Simulation summary

SnPSe3 [P21/c]
functional: PBE
formation energy: -0.25 eV/atom

Zn6S4SeTe [P3m1]
functional: PBEsol
formation energy: -0.69 eV/atom

Ta2O4Se [C2/m], at 6 GPa
functional: PBEsol
lattice constant a: 8.674 Å
lattice constant b: 7.368 Å
lattice constant c: 5.635 Å
density: 5.939 g/cm³
mean distance to the nearest neighbour: 1.960 Å
mean distance from the Se site to its 2 nearest neighbours: 2.487 Å

TaMoTe4 [P2/m]
functional: rVV10
formation energy: -0.13 eV/atom

YGa2N3 [P-3m1]
functional: PET-MAD-S 1.6+D3(BJ) (machine-learned potential)
lowest optical phonon at the zone centre (negative if imaginary): -86.26 cm⁻¹

Cd2SSe [P3m1]
functional: SevenNet-0 (machine-learned potential)
formation energy: -0.63 eV/atom

Sr2ZrTiO6 [P4mm]
functional: rSCAN
computed smallest direct gap: 3.018 eV

Zr2GeSiO8 [I-4]
functional: PET-OMAD-S (machine-learned potential)
volume: 10.1 Å³/atom

MnPtNi6 [P4/mmm]
functional: PET-OMat-S (machine-learned potential)
bulk modulus: 183 GPa

IrSi [F-43m]
functional: PBE
density of states within about 0.2 eV of the Fermi level: 0.374 states/eV per atom
mean Fermi velocity: 8.397 10⁵ m/s

TiAl3-type NbGa3, at 5 GPa
functional: PBE
lowest optical phonon at the zone centre (negative if imaginary): 108.9 cm⁻¹

NbReS4 [P-6m2], at 2 GPa
functional: PBE
density of states within about 0.2 eV of the Fermi level: 0.722 states/eV per atom

CoPtSi4 [R-3m]
functional: PET-OMat-S (machine-learned potential)
bulk modulus: 152 GPa

SnBi [I-4m2]
functional: r²SCAN
volume: 30.9 Å³/atom

SnSb2Te4, nanosheet
functional: HSE06@PBE
computed smallest direct gap: 0.978 eV

YPd3 [Pm-3m], on the lattice of YAl3
functional: r²SCAN
elastic constant C44: 46.03 GPa
Poisson's ratio (Hill average): 0.284
longitudinal speed of sound in a polycrystal: 3.892 km/s
transverse speed of sound in a polycrystal: 2.137 km/s
elastic Debye temperature: 265.4 K
observed: unstrained YPd3 (Pm-3m): Debye temperature 312 K (polycrystal, calorimetric, low-temperature specific heat)

stannite-type Cu2CoSnSe4, +2.4% biaxial strain in the (110) plane, other dimensions held
functional: PET-OMat-S (machine-learned potential)
energy relative to the unstrained cell: 11.69 meV/atom
mean in-plane stress, positive in tension: 3.185 GPa

YScN2 [I41/amd]
functional: PBE
bulk modulus: 175 GPa

W2GeSi3 [Imma], at 6 GPa
functional: PBE
density of states within about 0.4 eV of the Fermi level: 0.161 states/eV per atom

CaHf2O5 [Cmcm], -1.5% biaxial strain in the (001) plane
functional: LDA
remark: doubtful
mean electron effective mass: 1.88 m_e

SiGe [P3m1], +1% uniaxial strain along [0001]
functional: PBEsol
remark: without LO-TO splitting
highest zone-center phonon frequency: 474 cm-1
observed: Si0.5Ge0.5 (diamond-type random alloy, Fd-3m): highest zone-centre phonon 490 cm⁻¹ (film, 300 K, Raman scattering)

FeB2N3 [R32], -1.6% biaxial strain in the (0001) plane
functional: rev-vdW-DF2
lattice constant a: 4.408 Å
lattice constant c: 18.84 Å
density: 3.754 g/cm³
mean distance to the nearest neighbour: 1.499 Å
shortest distance from Fe to its first shell of neighbours: 1.751 Å
longest distance from Fe to its first shell of neighbours: 1.751 Å

CdZnO2 [P3m1]
functional: SevenNet-l3i5 (machine-learned potential)
lowest optical phonon at the zone centre (negative if imaginary): 38.22 cm⁻¹

zinc blende ZnS, +1% biaxial strain in the (001) plane
functional: LDA
static dielectric constant: 8.8
observed: unstrained ZnS (sphalerite, F-43m): static permittivity 8.37 (298 K, at 10 kHz)

In3GaP4 [P-43m], -3% uniaxial strain along [110], other dimensions held
functional: PBE
mean distance to the nearest neighbour: 2.447 Å
shortest distance from P to its first shell of neighbours: 2.385 Å
longest distance from P to its first shell of neighbours: 2.553 Å

wurtzite CdO, +2% biaxial strain in the (11-20) plane
functional: PBEsol
lowest optical phonon at the zone centre (negative if imaginary): 51.82 cm⁻¹

Mo2SSe2Te [P3m1], -1.5% uniaxial strain along [0001]
functional: PBE+D3(BJ)
computed smallest direct gap: 0.815 eV

Ba3HfZr2O9 [Cmmm], +3% biaxial strain in the (001) plane
functional: PET-OMAD-S (machine-learned potential)
energy relative to the unstrained cell: 25.97 meV/atom
mean in-plane stress, positive in tension: 8.953 GPa

YbSe [Fm-3m], on the lattice of YbS
functional: r2SCAN0
computed band gap: 1.28 eV
observed: unstrained YbSe (Fm-3m): optical gap 1.5 eV (optical absorption)

trigonal K2GeF6, +1% uniaxial strain along [0001], other dimensions held
functional: r²SCAN
energy relative to the unstrained cell: -0.087 meV/atom
uniaxial stress, positive in tension: 0.565 GPa

RuCoSi2 [P4/mmm]
functional: TPSS
formation energy: -0.58 eV/atom

MgZnSc4O8 [F-43m], +2.4% uniaxial strain along [001]
functional: r²SCAN
volume: 12.1 Å³/atom